Computed values

Crystal; Symmetry; Functional; Remark; Result; observed
gamma-indium monoselenide; No. 160; r²SCAN; -; r2SCAN high-frequency relative permittivity 6.71; electronic permittivity 7.4 (in the basal plane)
ScBe₂Ge₂; No. 164; r²SCAN; -; theoretical band gap 0.00 eV; -
TiMnAs₂; No. 164; r²SCAN; -; theoretical band gap 0.00 eV; -
KAlTe₂; No. 119; HSEsol; -; E_form -0.86 eV atom⁻¹; -
Co₃NTe; No. 227; GGA-PBEsol; -; "D_calc 8.75 g/cm3; DOS at the Fermi level 0.98 per eV per atom"; -
ReMnSi; No. 189; r²SCAN; -; average volume per atom 13.6 Å³ per atom; -
Ba₂SrCr₂O₈; No. 1; r2SCAN+U; -; "D_calc 5.03 g/cm3; decomposition energy (negative if stable) 7 meV/atom"; -
CrRuCl6; R-3; r2SCAN+U; the magnetic order is undecided; "largest atomic magnetic moment 2.75 μ_B; saturation magnetic polarisation J_s 0.12 T; Fermi-level spin polarization magnitude 100 %; E(lowest non-FM order) − E(FM) 0.0 meV per magnetic atom"; -